## NaCl-type gadolinium monosulfide, +1.5% (11-20) biaxial strain
PBEsol results
density of states within about 0.4 eV of the Fermi level: 0.915 states/eV per atom
largest spin moment on one atom: 6.721 μB
energy relative to the unstrained cell: 4.967 meV/atom
mean in-plane stress, positive in tension: 2.488 GPa

## GeSnS2 (P4mm), at 2 GPa
rev-vdW-DF2 results
change in volume: -5.919 %

## Pb<sub>2</sub>TeS (R-3m)
PBEsol results
volume: 29.2 Å³ per atom

## K<sub>4</sub>BePAs (R3m), under +3.38% shear between [1-100] and [0001]
GLLB-SC results
mean electron mass: 0.36 electron masses

## TiCo<sub>4</sub>Al<sub>8</sub> (I4/mmm)
PBEsol results
energy of formation: -0.47 eV per atom

## cubic barium zirconium oxide, uniaxially strained by +2.4% along [001]
PBE results
volume: 15.3 Å³ per atom
experiment: unstrained BaZrO3 (Pm-3m): volume = 14.73 Å³/atom (diffraction)

## Cr<sub>3</sub>Hf<sub>2</sub>ZrN<sub>6</sub> (Amm2)
rSCAN results
theoretical band gap: 0.00 eV

## CdHgBr<sub>4</sub> (P-4m2)
PET-MAD-S 1.6+D3(BJ) (machine-learned potential) results
energy of formation: -0.93 eV per atom

## AuRuC<sub>2</sub>O<sub>6</sub> (R-3)
LDA results
volume: 10.3 Å³ per atom

## In2GaAs3 (Cc)
HSEsol results
remark: doubtful: it includes the strain energy of another functional's geometry
energy relative to the Imm2 order: -2.642 meV/atom

## RuCoAl (Cmcm), +1% biaxial strain in the (001) plane
SevenNet-0 (machine-learned potential) results
volume: 12.8 Å³ per atom

## B2 NbRu
WC results
density of states within about 0.2 eV of the Fermi level: 1.531 states/eV per atom
mean Fermi velocity: 3.451 10⁵ m/s